Calculated properties

When monoclinic Ti2ThO6 (#12) is calculated with hybrid DFT (HSE06), the calculated Eg (direct) is 4.94 eV.
When tetragonal Bi2CuLa (#139) is calculated with DFT (r2SCAN), the D_calc is 9.57 g/cm3, the E_compound − E_competing phases is 33 meV atom⁻¹, the cohesion energy is 3.72 eV/atom and the DOS at the Fermi level is 0.27 per eV per atom.
We ran DFT (r2SCAN) on β-MoSi2 (#180) and found that its D_calc is 6.33 g/cm3, its E_compound − E_competing phases is 30 meV atom⁻¹ and its cohesion energy is 5.43 eV/atom. As measured, it has a density of 6.32 g/cm³ (β, CrSi2 type).
When triclinic Ag4BaS3 (#1) is calculated with r2SCAN+rVV10, the magnetic moment per atom is 0.00 Bohr magnetons per atom.
We ran DFT (r2SCAN) on monoclinic WK2O4 (#12) and found that its volume is 18.2 A^3/atom. Experimentally, it has a volume of 18.36 Å³/atom (diffraction).
When tetragonal HgThAs2O8 (#82) (start: r²SCAN) is calculated with GW (G0W0@r2SCAN), the calculated Eg is 4.29 eV.
We ran DFT (r2SCAN) on interstitial H in tetragonal Pt2Ge (#139) and found that its single-atom hydrogen binding energy in the host is -0.76 eV, its volume change on inserting one H atom is 4.5 Å³ and its ΔM_tot of the cell on adding one H atom is 0.00 μ_B.
When a layer of Rh3Au on the (0001) face of ruthenium (strain +1.5%, temperature 120 °C) is calculated with PBE, the d-band centroid is -1.88 eV, the E_exch with layer 2 (minimum) is 0.57 eV, the adsorption energy of CO is -1.69 eV, the C–O stretching frequency of atop CO is 2024 cm-1 and the fractional surface coverage (θ) of CO is 0.50 ML.
We ran DFT (r2SCAN) on Ba6Sr2Pt3P3 (R3) and found that its magnetic moment per atom is 0.00 Bohr magnetons per atom.
When tetragonal PaYO4 (#141) is calculated with r2SCAN+rVV10, the volume is 12.8 A^3/atom.
When Lu3InTe5 (P21/m) is calculated with r2SCAN+rVV10, the calculated Eg (direct) is 0.41 eV.
We ran DFT-PBE on hexagonal ZnBaGe(20-21) (#187) and found that its surface energy is 0.68 J m⁻².
When orthorhombic MgLuCsSe3 (#63) is calculated with r2SCAN+rVV10, the volume is 30.0 A^3/atom.
When orthorhombic AlWB(170) (#63) is calculated with DFT (r2SCAN), the electron work function is 4.43 eV.
We ran r2SCAN+U on a neutral O-site vacancy in cubic FeMnSr2O6 (#225) and found that its change in net magnetic moment per vacancy is -0.35 μ_B.
We ran r2SCAN+U on hexagonal NiSrO3 (#194) and found that its enthalpy of formation is -1.85 eV/atom.
When rhombohedral LuCsS2 (#166) is calculated with r2SCAN+rVV10, the volume is 27.3 A^3/atom.
When As in Ga32In4N36 is calculated with HSE06 momentum matrix elements and transition energies, the radiative capture coefficient for electrons is 5.05 10⁻¹³ cm³/s.
We ran r2SCAN on SnS grown in a hydrogen ambient (10^−2 bar, 350 °C, anion share 1) with Li at a doping level of 10^18.32 cm⁻³ and given a post-growth anneal at 250 °C (remark: hydrogen from H2 or its compound with the anion, whichever gives it the lower chemical potential; an upper limit) and found that its decimal logarithm of the compensation charge density in cm⁻³ is 12.
When C in Al18Ga30N48 is calculated with HSE (32% exact exchange), the mixing energy with respect to the strain-free binaries is 9 meV per cation.
When CoGeAs (Pmn21) is calculated with DFT (r2SCAN), the enthalpy of formation is -0.10 eV/atom.
When hexagonal InAcSi (#187) is calculated with DFT (r2SCAN), the enthalpy of formation is -0.55 eV/atom.
When cubic Li6O2Te (#227) is calculated with PBEsol, harmonic, the lowest zone-centre optic phonon wavenumber calculated with PBEsol (negative when imaginary) is 64 cm-1, the GGA-PBEsol frequency of the top Gamma-point phonon excluding the LO shift is 673 cm-1, the PBEsol-calculated frequency of the lowest-lying cell-doubling phonon (negative for an unstable mode) is -107 cm-1, the GGA-PBEsol frequency of the leading phonon instability (negative, 0 if absent) is -107 cm-1 and the PBEsol highest phonon frequency ω_max is 716 cm-1.
We ran DFT (r2SCAN) on stetindite (CeSiO4) and found that its magnetic moment per atom is 0.00 Bohr magnetons per atom.